PET-OMat-S (machine-learned potential) gives AlB2-type zirconium diboride in P6/mmm, No. 191 a stiffness matrix element C44 of 250.6 GPa, a VRH Poisson's ratio of 0.129, a polycrystalline longitudinal sound velocity of 9.297 km s⁻¹, an aggregate shear-wave velocity V$_S$ of 6.069 km s⁻¹ and a Debye temperature (elastic) of 910.2 K. As measured, ZrB2 (P6/mmm) has a C44 of 247.5 GPa (single crystal, 300 K), a Poisson's ratio of 0.11 (polycrystal) and a Debye temperature of 585 K.
HSE06 hybrid DFT gives K$_2$CAs$_2$ in C2/m, No. 12 a lattice parameter a of 7.078 Å, a unit cell dimension b of 6.921 Å, a cell length c of 6.896 Å, a calculated density of 2.477 g/cc, a mean distance to the closest neighbouring atom of 2.273 Å and a lattice angle β of the conventional cell of 107.7 degrees.